First-principles data

In the lab, MgO (Fm-3m) shows an ionisation energy of 6.7 eV (MIES). rock-salt MgO(001) surface (8.4 Å slab) was studied in HSE06@PBE, where its IP equals 6.50 eV.
Within PBEsol, CoNiAl(11-20) surface (P3m1, #156) (6.5 Å slab) is found to have a magnetization M of 0.46 μ_B/atom.
Co substituting for Ga in GaAlO3 (R-3) (1 in 8) was studied in PBEsol, where its substitution energy E_sub equals 3.54 eV.
Within GFN1-xTB (tight binding), substitutional N on the Se site in NbWS2Se2 (P-6m2, #187) (dopant: N, 12.5%) is found to have a density of electronic states g(E) within roughly 0.4 eV on either side of the Fermi level of 0.518 states/eV per atom.
Within PBEsol+D3(BJ), MgZn2S2Se(11-20) surface (P3m1, #156) (5.9 Å slab) is found to have an electron affinity of 3.46 eV.
Within PBEsol, YScO3(11-20) surface (R3c, #161) (5.5 Å slab) is found to have an IP of 5.98 eV.
A neutral Ga vacancy defect (site 2 of 2) in Ga2In3As5 (Cm, #8) (supercell size: 40 atoms, reference: pure elements) was studied in MACE-MPA-0+D3(BJ) (machine-learned potential), where its E_f equals 2.10 eV.
Within r²SCAN, Ga4Al2P3N3 (C222, #21) is found to have an average electronic part of the relative permittivity of 7.819 and an isotropically averaged refractive index n(λ → ∞) of 2.796.
A neutral Ga vacancy defect in a sheet of GaSe (32-site supercell) was studied in HSE06 (remark: doubtful), where its IP equals 5.96 eV.
In the lab, Mg (P63/mmc) shows a volume of 23.79 Å³/atom (diffraction). hcp Mg (P63/mmc) was studied in PET-OMat-S (machine-learned potential), where its atomic volume equals 22.7 Å³/atom.
Within WC, a neutral Te antisite on the Se site (site 1 of 2) in a sheet of Ga6Se3Te2S (supercell size: 36 atoms, reference: pure elements) (remark: doubtful: it includes the strain energy of another functional's geometry) is found to have an E_f of 0.58 eV.
Within r²SCAN+D3(BJ)-ATM, a neutral Sc antisite on the Cu site in ScCu2GaO4 (P-3m1, #164) (supercell size: 32 atoms, reference: pure elements) is found to have an E_f of -1.26 eV.
MgCdZn2O4 (I4/mmm) was studied in PBE+D3, where its atomic volume equals 10.8 Å³/atom.
Within LDA, TaSiAs(100) surface (P4/nmm, #129) (7.0 Å slab) (remark: doubtful: it includes the strain energy of another functional's geometry) is found to have a surface energy γ of 2.23 J/m².
Within PBE, TiHf2NbC4(010) surface (C2/m, #12) (7.9 Å slab) (remark: doubtful: it includes the strain energy of another functional's geometry) is found to have a surface energy γ of 3.50 J/m².
Within rev-vdW-DF2, substitutional W on the Mo site in MoNbTe4 (P-6m2, #187) (on 1 of 4 sublattice sites) is found to have a density of electronic states g(E) within roughly 0.4 eV on either side of the Fermi level of 0.453 states/eV per atom.